Simulation summary

DFT (r2SCAN) predicts that Cu1 Ga2 Ir2 Ni1 Ti2 in No. 115 has an average volume per atom of 14 Å^3/atom.
Experiment gives K2Cu3As4O12 (C2/m) a volume of 13.99 Å³/atom (diffraction). DFT (r2SCAN) predicts that K2Cu3As4O12 in C2/m has an average volume per atom of 14 Å^3/atom.
As measured, AgNiO2 (R-3m) has a volume of 11.45 Å³/atom (diffraction). r2SCAN+U predicts that 3R-silver nickelate has an average volume per atom of 11 Å^3/atom.
When Ag1 As1 Sr1 (P63/mmc) is measured, the volume is 24.55 Å³/atom (diffraction). DFT (r2SCAN) gives Ag1 As1 Sr1 in No. 189 an average volume per atom of 24 Å^3/atom.